Computed values

Task: estimate the PBE result for intermetallic LiCa2Ag3 [P-3m1].
Answer: theoretical band gap 0.00 eV

Q: What does PBEsol give for the rutile CrO2(100) surface (4.4 Å thin film)?
A: The theoretical band gap is 0.00 eV.

Q: What does BLYP give for a slab cut parallel to the (001) plane of HLi4N (~10 Å thick, outermost Li replaced by Ag)?
A: The theoretical band gap is 1.27 eV.

Task: estimate the r²SCAN result for the (010) surface of TaNbAs4 [Cm] (6.7 Å film).
Answer: theoretical band gap 0.00 eV

Task: estimate the rev-vdW-DF2 result for a freestanding sheet of GaSeTeTl [R3m] (1L).
Answer: theoretical band gap 1.12 eV

Task: estimate the HSE06@PBE result for the vacancy-ordered double perovskite Cl6Cs2Sn(110) surface [Fm-3m] (14.6 Å thin film).
Answer: theoretical band gap 4.04 eV
As measured, bulk Cl6Cs2Sn (Fm-3m) has an optical gap of 4.53 eV (powder, diffuse reflectance).

Task: estimate the PBEsol result for the α-CrO4Sr2(001) surface (18.8 Å thin film).
Answer: theoretical band gap 0.00 eV
Experimentally, CrO4Sr2 (I4/mmm) has a band gap of 0.3 eV (film, in-plane optical conductivity).

Q: What does HSE06 give for the CdHgSTe(11-20) surface [P3m1] (6.6 Å thin film)?
A: The theoretical band gap is 2.16 eV.

Task: estimate the PBE result for t-O2Zr.
Answer: theoretical band gap 3.98 eV
Measurements on O2Zr (P42/nmc) find a band gap of 5.8 eV (tetragonal).

Q: What does r²SCAN give for the intermetallic IrAl3(11-20) surface [R-3m] (8.6 Å thin film)?
A: The theoretical band gap is 0.00 eV.

Task: estimate the PBE result for WMoN2 [P-6m2].
Answer: theoretical band gap 0.00 eV

Task: estimate the PBE0 result for K3TeH [Pm-3m].
Answer: theoretical band gap 4.65 eV

Q: What does PBEsol give for a slab cut parallel to the (11-20) plane of calcium silicide CaSi2 (~10 Å thick)?
A: The theoretical band gap is 0.00 eV.

Task: estimate the HSE06@PBE result for a freestanding sheet of indium gallium sulfide InGa5S6.
Answer: theoretical band gap 3.26 eV

Q: What does r2SCAN+rVV10 give for the (010) surface plane of platinum nickel silicide PtNiSi2 [Pmc2_1] (17.3 Å thin film)?
A: The theoretical band gap is 0.00 eV.

Q: What does r2SCAN+rVV10 give for Al3AsGa2P4 [R3m]?
A: The theoretical band gap is 1.44 eV.

Task: estimate the revPBE result for a slab cut parallel to the (110) plane of intermetallic RuNi (≈9-Å-thick layer, film plane {100} in the underlying cubic frame, outermost Ru exchanged for Fe).
Answer: theoretical band gap 0.00 eV

Task: estimate the PBEsol result for vacancy-ordered double perovskite Cl6Rb2Ti [Fm-3m].
Answer: theoretical band gap 2.11 eV

Task: estimate the r²SCAN result for Tl3NbSe4 [I-43m].
Answer: theoretical band gap 2.37 eV

Task: estimate the HSE06@PBE result for the (11-20) surface plane of calcium cadmium fluoride CaCdF4 [R-3m] (7.6 Å thin film).
Answer: theoretical band gap 6.14 eV

Q: What does vdW-DF give for the hafnium zirconium niobium nitride HfZrNbN3 [I4mm]?
A: The theoretical band gap is 0.00 eV.

Task: estimate the HSE06@PBE result for a freestanding sheet of litharge (OPb) (2-layer slab).
Answer: theoretical band gap 2.86 eV
Experimentally, bulk OPb (tetragonal, P4/nmm) has a band gap of 1.9 eV (indirect).

Task: estimate the PBE0@PBE result for the (100) surface of HfZrO4 [Pmmn] (7.1 Å film).
Answer: theoretical band gap 6.16 eV

Task: estimate the HSE06 result for the zinc blende CdO(110) surface (10.6 Å thin film).
Answer: theoretical band gap 1.48 eV
Experimentally, bulk CdO (Fm-3m) has an optical gap of 2.3 eV.

Task: estimate the optB86b-vdW result for B19 IrW [Pmma].
Answer: theoretical band gap 0.00 eV

Task: estimate the PBE result for the Ga(010) surface [Cmce] (15.3 Å thin film).
Answer: theoretical band gap 0.00 eV
Measurements on bulk Ga (Cmce) find a band gap of 0 eV (a metal, no gap).

Q: What does r²SCAN give for ordered Sn0.5Ge0.5O2 [I4_1md]?
A: The theoretical band gap is 1.34 eV.

Q: What does LDA give for a freestanding sheet of Bi2GeTe4 [R-3m] (1L)?
A: The theoretical band gap is 0.97 eV.
In the lab, bulk Bi2GeTe4 (R-3m) shows a band gap of 0.2 eV.

Task: estimate the PBE+D3(BJ) result for 1T-HfSe2.
Answer: theoretical band gap 0.24 eV
In experiments on it, the band gap is 1.22 eV (CdI2-type layered hexagonal, single crystal, 300 K, optical absorption).

Q: What does HSE06 give for a freestanding sheet of r-BN [R3m] (1L)?
A: The theoretical band gap is 5.64 eV.
When BN (R3m) is measured, the optical gap is 6.15 eV (film, 1 layer, 4 K, deep-UV reflectance contrast).

Q: What does HSE06 give for InAlN2 [P3m1]?
A: The theoretical band gap is 1.98 eV.
Experimentally, Al0.5In0.5N (alloy, wurtzite, P63mc) has an optical gap of 2.56 eV (film, sputtered on sapphire, degenerate n-type 10^20-10^21 cm-3, Burstein-Moss shifted).

Task: estimate the PBE0@PBE result for ordered Mg0.5Zn0.5O [R3m].
Answer: theoretical band gap 4.07 eV
In experiments on Mg0.5Zn0.5O (alloy), the band gap is 4.5 eV (film).